DFT results

When TiVSi4 (#22) ((100) in-plane biaxial strain of +2%) is calculated with PET-OMAD-S (machine-learned potential), the volume is 13.6 Å³ per atom.

When CdO (P4/nmm) is calculated with rVV10, the volume is 14.7 Å³ per atom. When CdO (Fm-3m) is measured, the volume is 12.94 Å³/atom (diffraction).